compound  space group  case  functional  remark  result  experimental value
molybdenum diboride  P6_3/mmc  -  PBEsol  -  unit cell dimension a 2.907 Å; unit-cell edge length c 7.700 Å; mass density 6.931 g/cm3; mean NN distance 1.944 Å; minimum nearest-neighbour distance 1.795 Å  MoB2 (phase not stated): density = 7.7 g/cm³
Ag2CuSn  Pmm2  As substituting for Sn (site 1 of 2), 25% As  PBE  -  unit cell dimension a 4.657 Å; unit cell dimension b 5.962 Å; unit-cell edge length c 5.081 Å; average bond length at the dopant site (12 nearest neighbors) 2.897 Å; atomic volume change ΔΩ/Ω0 -1.568 %  -
TiTaGe2Si2  F222  -  PBEsol  -  unit cell dimension a 4.889 Å; unit cell dimension b 8.431 Å; unit-cell edge length c 8.669 Å; mass density 7.997 g/cm3; mean NN distance 2.572 Å; minimum nearest-neighbour distance 2.557 Å  -
BNbO4  I4_1/amd  -  PBE  -  unit cell dimension a 6.282 Å; unit-cell edge length c 5.499 Å; mass density 5.133 g/cm3; mean NN distance 1.573 Å; minimum nearest-neighbour distance 1.475 Å  a = 6.214, c = 5.476 Å (diffraction), density = 5.27 g/cm³ (zircon type, X-ray density)
HgAl2S4  I41/amd  Tl substituting for Hg, 1 in 4  PBE  -  unit cell dimension a 7.408 Å; unit-cell edge length c 10.44 Å; average bond length at the dopant site (4 nearest neighbors) 2.636 Å; atomic volume change ΔΩ/Ω0 1.918 %  -
VCoSi  F-43m  -  r2SCAN  -  unit cell dimension a 5.381 Å  -
TiSi3C4  P3m1  Al substituting for Si (site 1 of 3), 1 in 12  PBE  -  unit cell dimension a 3.147 Å; unit-cell edge length c 10.51 Å; average bond length at the dopant site (4 nearest neighbors) 2.009 Å; atomic volume change ΔΩ/Ω0 1.076 %  -
Al4TeSe2S  P3m1  -  PBE+D3(BJ)  -  unit cell dimension a 3.771 Å; unit-cell edge length c 16.32 Å  -
magnesium iodide  -  Br-on-I substitution (BrI) in a sheet, 1 in every 24 substituted  PBE  -  unit cell dimension a 4.188 Å; thickness excluding van der Waals radii 3.416 Å; average bond length at the dopant site (3 nearest neighbors) 2.740 Å; ΔA_atom/A_atom -0.625 %  -
BiSb3Te6  -  As-on-Te substitution (AsTe) (site 3 of 6) in a sheet, 1 in every 18 substituted  PBEsol  -  unit cell dimension a 4.225 Å; unit cell dimension b 23.69 Å; thickness excluding van der Waals radii 3.940 Å; d_avg (doped site to nearest atom) 2.617 Å; ΔA_atom/A_atom -1.215 %  -
Fe7Ru  P-6m2  -  r2SCAN  doubtful  unit cell dimension a 4.958 Å; unit-cell edge length c 3.900 Å  -
sudovikovite (platinum diselenide)  -  Bi-on-Se substitution (BiSe), +1.6% biaxial strain in the (0001) plane, 1/18 doping  PBE+D3(BJ)  -  unit cell dimension a 3.832 Å; unit-cell edge length c 4.809 Å; average bond length at the dopant site (3 nearest neighbors) 2.725 Å; atomic volume change ΔΩ/Ω0 1.991 %  -